Simulation summary

As measured, BiPt (P63/mmc) has a volume of 22.13 Å³/atom (diffraction). PET-OMat-S (machine-learned potential) predicts that NiAs-type BiPt has a volume of 23.6 Å³ per atom.
PBE predicts that TaNbO5 (space group Cmcm, No. 63) has a volume of 19.2 Å³ per atom.
PBE predicts that In4AlN3Sb2 (space group R3m, No. 160) has a volume of 20.3 Å³ per atom.
When NbSe2 (P-6m2) is measured, the volume is 21.56 Å³/atom (diffraction). PBE+D3(BJ) predicts that 1T-NbSe2 (space group P-3m1, No. 164) has a volume of 20.7 Å³ per atom.
rigid-ion Morse (force field) gives BaSrZr2O6 (space group Amm2, No. 38) (+1% biaxial strain in the (001) plane) (remark: doubtful) a volume of 14.8 Å³ per atom.
PBE gives Ge3Si3N8 (space group R-3m, No. 166) a volume of 9.4 Å³ per atom.
SevenNet-0 (machine-learned potential) gives Li3Al2Sb2 (space group C2/m, No. 12) (remark: doubtful: it relaxed to a cell whose proportions differ from the given one's by over 8%) a volume of 22.1 Å³ per atom.
In experiments on ZrSiO4 (I41/amd), the volume is 10.90 Å³/atom (diffraction). LDA predicts that ZrSiO4 (space group Amm2, No. 38) has a volume of 22.8 Å³ per atom.
r2SCAN predicts that GeSb2Se4 (space group I-4m2) has a volume of 26.1 Å³ per atom.
PET-MAD-S 1.6 (machine-learned potential) gives In3GaP2As2 (space group Cm) (+2% biaxial strain in the (001) plane) a volume of 26.2 Å³ per atom.
As measured, unstrained LiNbO3 (R-3c) has a volume of 10.29 Å³/atom (diffraction). PET-OMat-S (machine-learned potential) predicts that paraelectric LiNbO3 (space group R-3c, No. 167) (-1.5% biaxial strain in the (0001) plane) has a volume of 10.9 Å³ per atom.
Experiment gives Cu4O3 (I41/amd) a volume of 12.09 Å³/atom (diffraction). LDA gives paramelaconite (Cu4O3) a volume of 11.4 Å³ per atom.